Computed values

SevenNet-0 (machine-learned potential) gives LaBiFe2O6 (R32) (-2.4% biaxial strain in the (0001) plane) an energy relative to the unstrained cell of 12.42 meV/atom and a mean in-plane stress, positive in tension of -6.812 GPa.

LDA predicts that ZrVF6 (Fm-3m) has a Poisson's ratio (Hill average) of 0.339.

GGA-PBE predicts that Ba3BPO7 (P6_3mc) (-0.75% uniaxial strain along [0001]) has a volume of 16.5 Å³/atom.

MS2 predicts that a sheet of GeBiInTe4 (+1.2% uniaxial strain along a shortest lattice vector) (remark: doubtful) has an ionization energy of 5.19 eV.

GGA-PBEsol predicts that Ni7Au (Fm-3m) has a density of states within about 0.2 eV of the Fermi level of 1.680 states/eV per atom, a spin polarisation near the Fermi level of -80.37 % and a largest spin moment on one atom of 0.701 μB.

GGA-PBEsol predicts that Ga3NPAs (Cm) (-2% biaxial strain in the (001) plane) has a volume of 17.1 Å³/atom.

MACE-MPA-0 (machine-learned potential) gives Ga2AlAs3 (P3m1) (+1% uniaxial strain along [11-20]) a volume of 23.6 Å³/atom.

MACE-MPA-0 (machine-learned potential) gives SrAl2TiO6 (P4/mmm) (remark: without LO-TO splitting) a top optical phonon of 875 cm-1.

SevenNet-0 (machine-learned potential) predicts that Hf2ZrGeO8 (P-42m) has an energy of formation of -3.05 eV/atom.

PET-OMAD-S (machine-learned potential) gives Pd3Cu3Sn2 (R-3m) (at 4 GPa) a volume of 14.4 Å³/atom.

Measurements on Nb2N (P-31m) find a = 5.267, c = 4.988 Å (β). Measurements on Nb2N (phase not stated) find a density of 8.08 g/cm³. GGA-PBEsol gives β-Nb2N (P-31m) a lattice constant a of 5.263 Å, a lattice constant c of 4.950 Å, a density of 8.383 g/cm³, a mean distance to the nearest neighbour of 2.146 Å, a shortest distance from N to its first shell of neighbours of 2.145 Å and a longest distance from N to its first shell of neighbours of 2.149 Å.

HSE06 predicts that a sheet of WS2 (tungsten disulfide) (+0.75% biaxial strain in its plane) has a computed smallest direct gap of 2.349 eV.

MACE-MPA-0 (machine-learned potential) predicts that Au2Ag3In3 (Pmm2) has an energy of formation of -0.07 eV/atom.

Experiment gives unstrained TiCo (Pm-3m) a bulk modulus of 154 GPa. GGA-PBEsol gives TiCo (Pm-3m) (on the lattice of TiOs) a bulk modulus of 103 GPa.

As measured, CaMgC2O6 (R-3) has a volume of 10.69 Å³/atom (diffraction). GGA-PBEsol predicts that dolomite CaMgC2O6 (R-3) has a volume of 10.6 Å³/atom.

GGA-PBE gives Ba2FeTaO6 (P4/mmm) (no spin) an energy relative to the ferromagnetic start of 1127 meV per Fe atom.